Computed values

With PBE, we obtain for BiSbCr2O6 in R3 a volume of 13 Å³/atom. Calculations on Y3Al2BN6 in P3m1 (in the unit cell of In3Al2BN6) with PBE yield a hole mass (harmonic mean over directions) of 1.339 m_e. With PET-OMAD-S (machine-learned potential), we obtain for ordered Ba0.5Sr0.5Bi3 in P4/mmm an elastic constant C44 of 24.52 GPa, a Poisson's ratio (Hill average) of 0.318, a longitudinal speed of sound in a polycrystal of 2.709 km/s, a transverse speed of sound in a polycrystal of 1.400 km/s and an elastic Debye temperature of 147.5 K. Calculations on SiO2 (silica) in C2 (+2% isotropic strain within the (001) plane) with PBE yield a longest distance from O to its first shell of neighbours of 1.657 Å and a strain normal to the (001) plane of -1.564 %. Calculations on δ′-niobium nitride in P63/mmc with PBE yield a lowest optical phonon at the zone centre (negative if imaginary) of 166.2 cm⁻¹. Calculations on InGaAlAs3 in P3m1 with PBEsol0 yield a computed smallest direct gap of 1.247 eV. With PBEsol, we obtain for ordered Ga0.5Al0.5As in Cm (ordered variant in Cm) a computed band gap of 0.7 eV. Calculations on TaWS4 in P-6m2 with PBE+D3(BJ) yield a density of states within about 0.2 eV of the Fermi level of 0.385 states/eV per atom, a shear modulus (Hill average) of 39.25 GPa, a Young's modulus (Hill average) of 97.49 GPa, an elastic constant C11 of 223.2 GPa, an elastic constant C12 of 61.02 GPa and an elastic constant C13 of 8.65 GPa. Calculations on Co2RuO4 in Imma (uniaxial [010] strain of +2%) with PBE yield a longest distance from Co to its first shell of neighbours of 1.968 Å and a mean transverse strain of -0.618 %. Calculations on CuPb3Se2Te2 in Pm with PBEsol yield a density of states within about 0.2 eV of the Fermi level of 0.555 states/eV per atom. Calculations on rutile manganese(II) fluoride in P42/mnm with PBEsol+U yield a largest spin moment on one atom of 4.546 μB. Experiment gives it an ordered moment of 5 μB (rutile, for Mn). Calculations on CaTiO3 (calcium titanate) in R3m with PBE (remark: doubtful) yield a lattice constant c of 6.853 Å. With PBEsol+D3(BJ), we obtain for Lu4Ag2LiCuS8 in Cm ((001) plane strained biaxially by -2.25%, remaining dimensions unchanged) (remark: doubtful) a mean electron effective mass of 0.67 m_e. Calculations on α-cesium lead bromide (-2.4% axial strain along [111] at fixed cross-section) with PBEsol yield a mean distance to the nearest neighbour of 3.151 Å, a shortest distance from Pb to its first shell of neighbours of 2.916 Å and a longest distance from Pb to its first shell of neighbours of 2.916 Å. With EAM (force field), we obtain for Pd2Cu in Cmcm (at a pressure of 8 GPa) a volume of 13 Å³/atom. With GFN1-xTB (tight binding), we obtain for B8N7P in Pm a volume of 7 Å³/atom. Calculations on HfTaNbC3 in I4mm with LDA yield a density of 12.15 g/cm³, a mean distance to the nearest neighbour of 2.210 Å, a lattice constant a of 3.158 Å, a lattice constant c of 13.38 Å and a mean distance from the Hf site to its 6 nearest neighbours of 2.242 Å. With MACE-MPA-0 (machine-learned potential), we obtain for MnRuCo2Pt2Ni2 in P4/mmm a formation energy of 0.0 eV/atom. With PBE, we obtain for LiAuCuTl in F-43m a density of states within about 0.2 eV of the Fermi level of 0.270 states/eV per atom and a mean Fermi velocity of 11.82 10⁵ m/s. Calculations on NiSi2 (nickel disilicide) in Fm-3m with LAK yield a density of states within about 0.2 eV of the Fermi level of 0.272 states/eV per atom and a mean Fermi velocity of 6.670 10⁵ m/s. With CHGNet 0.3.0 (machine-learned potential), we obtain for Cs2Cu2TiSe4 in P42/mcm (at 1.5 GPa) a volume of 27 Å³/atom. When Cs2Cu2TiSe4 (P42/mcm) at ambient pressure is measured, the volume is 27.08 Å³/atom (153 K, diffraction). Calculations on InGa2Sb2Bi in P3m1 with PBEsol yield a volume of 32 Å³/atom. With r²SCAN, we obtain for Zr3NbN4 in Cmmm (applied [001]–[010] shear of +1.12%) a density of states within about 0.2 eV of the Fermi level of 0.366 states/eV per atom. Calculations on ordered In0.4Al0.6As in C2 (-1% isotropic strain within the (001) plane) with PBEsol yield a volume of 25 Å³/atom. With PBE, we obtain for Li3SbO4 (lithium orthoantimonate) in P-43m (remark: without LO-TO splitting) a highest zone-center phonon frequency of 740 cm-1. With r²SCAN, we obtain for a two-dimensional structure of SnBi2Te4 an electron affinity of 4.3 eV. With PBE, we obtain for Ge3Si5 in C2/c a formation energy of 0.0 eV/atom. Calculations on ScB2As3 in P-6m2 with PET-OMat-S (machine-learned potential) (remark: doubtful: it includes the strain energy of another functional's geometry) yield a formation energy of 0.2 eV/atom. With r²SCAN, we obtain for pyrite iron disulfide (remark: without LO-TO splitting) a highest zone-center phonon frequency of 449 cm-1. Measurements on it find a highest zone-centre phonon of 430 cm⁻¹ (pyrite, cubic, single crystal, 300 K, micro-Raman). Calculations on InGa7Se7S in P3m1 with PBE+D3(BJ) yield a computed band gap of 0.8 eV. With PBE, we obtain for MoCrSb4 in P2 a volume of 24 Å³/atom. Calculations on AlWCo6 in P-6m2 with PBEsol yield a formation energy of -0.1 eV/atom.